With DFT-PBEsol, we obtain for ZnIn2SnP4 in Pmm2 an energy relative to the I-42m order of 25.44 meV/atom.
With DFT-r2SCAN, we obtain for Cu$_2$GeP$_4$Pb in I$\bar{4}$, #82 a formation energy of 0.0 eV per atom.
Calculations on Mg$_2$SiO$_4$ (magnesium orthosilicate) in P$\bar{3}$m1, #164 (-1.5% uniaxial strain along [1-100]) with DFT-PBEsol yield a volume of 10 Å³ per atom. When unstrained Mg2SiO4 (Pnma) is measured, the volume is 10.34 Å³/atom (diffraction).
Calculations on Mo$_3$Se$_2$Te$_6$Ti in P3m1, #156 with PET-OMat-S (machine-learned potential) (remark: doubtful: it includes the strain energy of another functional's geometry) yield a formation energy of -0.4 eV per atom.
With r2SCAN+D3(BJ), we obtain for C6H4S4 in P-1 a hole mass (harmonic mean over directions) of 2.518 m_e.
With HSE06+D3, we obtain for Cl$_{10}$H$_6$Pb$_4$Si$_4$ in P$\bar{1}$, #2 a volume of 28 Å³ per atom.
Calculations on C$_{10}$H$_7$P$_3$ in P$\bar{1}$, #2 with DFT (LDA) (remark: doubtful: it includes the strain energy of another functional's geometry) yield a formation energy of 0.2 eV per atom.
With DFT-r2SCAN, we obtain for CGd$_2$N$_2$O$_2$ in P$\bar{3}$m1, #164 a volume of 15 Å³ per atom.